Computed values

| compound | space group | system | theory | remark | result | experiment |
|---|---|---|---|---|---|---|
| LiLaCu2O4 | P42/mmc | - | r²SCAN | - | enthalpy of formation -1.9 eV/atom | - |
| NH4H2PBr2 | C2/m | - | r²SCAN+D4 | - | mass density 2.30 g cm⁻³ | - |
| α-PbSnF4 | - | - | optB86b-vdW | - | magnetic moment per atom 0.0 μB per atom | - |
| CdPoO3 | P213 | - | r²SCAN+rVV10 | - | enthalpy of formation -1.2 eV/atom | - |
| Hg3Cd7S8Cl4 | Cm, no. 8 | - | r²SCAN+rVV10 | - | enthalpy of formation -0.7 eV/atom | - |
| NaFeGe2O6 | C2/c | - | r²SCAN+U | - | maximum magnetic moment on an individual atom 3.98 μB; net magnetization 0.00 T; energetic preference for ferromagnetism over the lowest-lying alternative ordering -18 meV per magnetic atom | ordered moment 3.857 μB (for Fe, 1.5 K, neutron powder diffraction) |
| RbNaFeO3 | Cmcm, no. 63 | - | r²SCAN+U | - | mass density 4.08 g cm⁻³ | - |
| scheelite-type BaWO4 | I41/a, no. 88 | - | r²SCAN | - | rigidity modulus 26.1 GPa; elastic modulus 69 GPa | - |
| LiSiON | P3m1, no. 156 | - | HSE | - | theoretical lowest direct bandgap 6.50 eV | - |
| Na2MnO3 | Fddd, no. 70 | - | r²SCAN+U | - | enthalpy of formation -1.9 eV/atom | - |
| NaLaNiRhO6 | Cm | - | r²SCAN | - | cell volume per atom 11 A^3/atom | - |
| cubic perovskite CsMgF3 | - | - | r²SCAN | - | cell volume per atom 15 A^3/atom | - |
| Na2ZrF6 | P-62m, no. 189 | - | r²SCAN | - | enthalpy of formation -3.6 eV/atom | - |
| GdAu2In7 | I4/mmm, no. 139 | - | r²SCAN | - | cell volume per atom 24 A^3/atom | - |
| SiHF3 | Cmc21, no. 36 | - | r²SCAN+rVV10 | - | magnetic moment per atom 0.0 μB per atom | - |
| ReOCl3 | P42/mnm | - | r²SCAN | the magnetic order is undecided | magnetic moment per atom 0.1 μB per atom | - |
| Ni2(BO3)(CO3) | P-1, no. 2 | - | r²SCAN | - | cell volume per atom 9 A^3/atom | - |
| YMgCuP2 | P3m1, no. 156 | - | r²SCAN+rVV10 | - | theoretical E_gap 0.4 eV | - |
| Ag2Zr2F11 | Cmmm | - | r²SCAN | - | magnetic moment per atom 0.0 μB per atom | - |
| K3CoF6 | I4/m, no. 87 | spin-unpolarized | r²SCAN+U | - | enthalpy of formation -2.7 eV/atom | - |
| PH5Cl4 | Cc | - | r²SCAN+D4 | - | cell volume per atom 17 A^3/atom | - |
| PbBiOSF | Pnma, no. 62 | - | r²SCAN+rVV10 | - | theoretical E_gap 1.5 eV | - |
| SrMg4PbSb2 | R-3m | - | r²SCAN | - | mass density 4.56 g cm⁻³; energy relative to competing phases 2 meV/atom; cohesive energy of the solid 2.72 eV/atom | - |
| full-Heusler Fe2TiGe | Fm-3m | - | GGA-PBE | - | magnetic moment per atom 0.0 μB per atom | - |
| KN3 | C2/m, no. 12 | - | r²SCAN, harmonic | - | r2SCAN frequency of the lowest optical mode at Γ (negative values denote imaginary frequencies) 118 cm⁻¹; r2SCAN maximum zone-center phonon frequency without the nonanalytic correction 2148 cm⁻¹; DFT (r2SCAN) frequency of the lowest-lying period-doubling lattice mode (imaginary taken as negative) 38 cm⁻¹; r2SCAN most negative phonon frequency (0 if no imaginary modes) 0 cm⁻¹; max. phonon freq. (r2SCAN) 2231 cm⁻¹; centre of gravity of the r²SCAN vibrational density of states 487 cm⁻¹ | KN3 (I4/mcm): highest zone-centre phonon 2002 cm⁻¹ (infrared) |
| CaGeO3 perovskite | Pnma, no. 62 | - | r²SCAN | - | rigidity modulus 116.3 GPa; elastic modulus 292 GPa | shear modulus 109 GPa (perovskite, isotropic aggregate value) |
| ScTiNi2Sn2 | R3m, no. 160 | - | r²SCAN | - | mass density 6.82 g cm⁻³; energy relative to competing phases 6 meV/atom; cohesive energy of the solid 4.70 eV/atom; Fermi-level density of states 0.55 per eV per atom | - |
| NaAl(SO4)2 | C2/m, no. 12 | - | G0W0@r²SCAN (without spin-orbit coupling, for such light atoms) | - | minimum vertical band gap from one-shot GW with spin-orbit coupling 9.94 eV; theoretical G₀W₀+SOC gap difference Eg(direct) − Eg(fundamental) 0.23 eV | - |
| KB2C | I4/mmm, no. 139 | - | r²SCAN | - | enthalpy of formation 0.1 eV/atom | - |
| SbF3 | Ama2 | - | PBE+D3 | - | theoretical E_gap 4.5 eV | optical gap 4.3 eV (UV-vis-NIR absorption edge) |
| perovskite CuSeO3 | - | - | r²SCAN+rVV10 | - | cell volume per atom 11 A^3/atom | CuSeO3 (P-1): volume 13.20 Å³/atom (diffraction) |
| BiScSe3 | P2/m, no. 10 | - | r²SCAN+rVV10 | - | enthalpy of formation -1.1 eV/atom | - |